formula, symmetry, case, method, remark, computed direct band gap [eV], measured
Pb2SSe, #129, (001) plane strained biaxially by -0.75%, WC, doubtful: the result may owe much to the strain of another method's geometry, 0.232, "unstrained PbS0.5Se0.5 (alloy, Fm-3m): band gap 0.33 eV (300 K)"
GeSi2N4, #6, (001) plane strained biaxially by +0.8%, PBE0@PBE, -, 5.835, -
LaTaO4, #115, at 2.5 gigapascals, GW (G0W0@PBE), -, 3.660, -
YSc2AlN4, #160, -, PBE+D2, -, 1.368, -
CsBrF, #139, "(001)-plane biaxial strain: +1.5%, cell clamped out of plane", HSE06@PBE, -, 3.905, -
In3AlSb2As2, C2, -, PBEsol0, -, 1.144, -
In6AlP5As2, #160, (0001) plane strained biaxially by +3%, rVV10, doubtful: the gap is so narrow that the bands may be crossed or inverted, 0.017, -
Rb3BiSbCl9, #156, -, HSE06@PBE, -, 3.598, -
LiAuF6, #148, (0001) plane strained biaxially by +1.6%, GW (G0W0@PBE), -, 5.480, -
alpha-LiIO3, -, -, GW (G0W0@PBE), -, 5.582, -
SnGe3Si2N8, #6, under uniaxial strain of -1.6% in the [010] direction, HSE06@PBE, -, 3.604, -
GeSiO4, #5, (001) plane strained biaxially by -1.6%, HSE06@PBE, -, 6.498, -
MgZnSe2, #156, -, LAK, -, 2.506, -
SnZnS2, #187, in the PbZnS2 lattice, rVV10, -, 0.467, -
1T-SnSe2, #164, -, rev-vdW-DF2, -, 0.680, "smallest direct gap 1.97 eV (CdI2 type, single crystal, 77 K, allowed direct transitions, optical absorption edge)"
CsO, Immm, +3% uniaxial strain along [001], HSE06@PBE, -, 3.483, -
Mg5ZnS6, Cmmm, -, PBE+D4, -, 1.677, -
Mg6ZnO7, #166, "(11-20)-plane biaxial strain: +1%, cell clamped out of plane", revPBE+D3(BJ), -, 3.159, -
Ga6Te3Se2S, -, "two-dimensional crystal, biaxial strain ε∥ = +1%", GGA-PBE, -, 1.460, -
YLuSi2O7, C2, "+2.25% uniaxial strain along [010], other dimensions held", GGA-PBEsol, -, 4.701, -
rock salt KCl, #225, -, GW (G0W0@PBE), -, 8.105, band gap 8.5 eV
PbSnI6, #146, "-2.4% strain along [11-20], no Poisson relaxation", PBEsol+D3, -, 0.692, -
Sn4S2SeTe, #6, (100) plane strained biaxially by +0.5%, PBE0@PBE, -, 1.798, -
zinc blende CdSe, #216, -, GW (G0W0@PBE), -, 1.268, band gap 1.67 eV (zincblende)
Mg6TeSO12, #148, -, PBE0@PBE, -, 5.863, -
InScAl2O6, #14, (001) plane strained biaxially by -0.5%, LDA, -, 1.914, -
h-BN, -, P63/mmc starting geometry, GW (G0W0@PBE), -, 5.110, "BN (hexagonal layered, P63/mmc): smallest direct gap 6.36 eV (film, 300 K, photocurrent excitation spectroscopy)"
As2S3, #12, in the As2Se3 lattice, HSE06@PBE, -, 1.402, "unstrained As2S3 (phase not stated): smallest direct gap 2.9 eV (single crystal, 10 K, strong direct-transition edge, optical absorption)"
Mo2SSe2Te, #156, -, rSCAN, -, 1.504, -
HfSnO4, #65, -, GW (G0W0@PBE), -, 3.716, -
β-Si3N4, #176, (0001) plane strained biaxially by -0.8%, HSE, -, 5.934, "unstrained Si3N4 (cubic spinel, Fd-3m): band gap 4.8 eV (powder, soft X-ray absorption and emission spectroscopy)"
CsTaS3, #186, (0001) plane strained biaxially by +2%, GLLB-SC, -, 1.281, -